Q: What does HSE06 hybrid DFT give for monoclinic TlP₆Cl in Cm, no. 8?
A: The calculated least direct gap is 1.75 eV.

Task: estimate the r2SCAN fit to orders, Monte Carlo result for chalcopyrite AgFeSe₂ in I4̄2d, no. 122 (transition: Néel).
Answer: Néel temperature by the fit to orders 806 K

Task: estimate the DFT (PBE) result for Cs4Ag3F8 in I4/mmm.
Answer: density 4.43 g/cm³, energy above competing phases 10 meV/atom and cohesive energy 3.26 eV/atom

Task: estimate the r2SCAN+U fit to orders result for monoclinic NiCoF₅ in C2, no. 5.
Answer: magnon bandwidth by the fit to orders 55 meV, Curie-Weiss temperature by the fit to orders -248 K, magnon speed by the fit to orders 14.2 km/s and mean-field Néel temperature by the fit to orders 246 K

Q: What does r2SCAN+U+rVV10 give for orthorhombic RaVHO₂ in Cmcm, no. 63?
A: The density is 7.21 g/cm³ and the energy above competing phases is -40 meV/atom.

Q: What does r2SCAN meta-GGA give for CaLaCuS3 in Pmmn?
A: The formation energy is -1.89 eV per atom.

Q: What does r2SCAN meta-GGA give for rhombohedral CaTiO₃ in R3̄, no. 148?
A: The calculated band gap is 4.15 eV.
Measurements on CaTiO3 (Pnma) find a band gap of 3.4 eV (n-type).

Q: What does HSE06 hybrid DFT give for monoclinic Sr₂Lu₆O₁₁ in C2/m, no. 12?
A: The formation energy is -3.46 eV per atom.

Q: What does HSE06 hybrid DFT give for tetragonal CuIn₂AsTe₂ in I4̄m2, no. 119?
A: The magnetic moment is 0.00 μB per atom.

Task: estimate the DFT (PBE) result for BN in F-43m.
Answer: bulk modulus 372 GPa
As measured, it has a bulk modulus of 387 GPa (zincblende, X-ray diffraction under pressure).

Q: What does r2SCAN+U give for triclinic LiMn₂AsO₆ in P1, no. 1?
A: The density is 4.78 g/cm³ and the energy above competing phases is 28 meV/atom.

Task: estimate the r2SCAN+rVV10 result for monoclinic CoRhTe₂I₂ in Cm, no. 8.
Answer: density 6.85 g/cm³, energy above competing phases 78 meV/atom and cohesive energy 3.40 eV/atom

Task: estimate the r2SCAN meta-GGA result for rhombohedral NaCuAs₂O₆ in R3, no. 146.
Answer: formation energy -1.30 eV per atom

Task: estimate the DFT (PBE) result for orthorhombic BaYCuSe₃ in Cmcm, no. 63.
Answer: magnetic moment 0.00 μB per atom

Task: estimate the r2SCAN meta-GGA result for monoclinic NaRh₂O₃(OH) in P2₁/m, no. 11 (no spin).
Answer: formation energy -1.16 eV per atom

Task: estimate the r2SCAN meta-GGA result for NaBiTi2O6 in Fm-3m.
Answer: shear modulus 100 GPa and Young's modulus 257 GPa

Q: What does r2SCAN+U give for monoclinic LiFe₂(PO₄)₂ in Cm, no. 8?
A: The formation energy is -2.28 eV per atom.

Q: What does DD-r2SCANH with spin-orbit coupling give for NaLiThN2 in P-3m1?
A: The calculated band gap is 3.52 eV.

Q: What does G₀W₀@r2SCAN give for zincblende AlP (start: r²SCAN)?
A: The least direct gap by G0W0 from r2SCAN is 4.54 eV and the excess of the least direct gap over the band gap by G0W0 from r2SCAN is 1.82 eV.
When it is measured, the smallest direct gap is 3.6 eV (298 K, at zone centre).

Q: What does r2SCAN+U, with Eu²⁺ and U = 5 eV give for tetragonal NaEuPO₄ in I4̄, no. 82?
A: The band gap with the 4f electrons by r2SCAN+U is 3.40 eV.

Q: What does r2SCAN+U give for La2Ni2O5 in Pbam?
A: The formation energy is -2.57 eV per atom.

Task: estimate the DFT (PBE) result for orthorhombic TlAgSe in Pnma, no. 62.
Answer: magnetic moment 0.00 μB per atom

Q: What does HSE06 hybrid DFT give for trigonal PbIn₆I₁₀ in P3̄1c, no. 163?
A: The calculated band gap is 1.37 eV.

Q: What does DFT (PBE) give for monoclinic Tl₂MoO₄ in C2, no. 5?
A: The calculated least direct gap is 3.53 eV.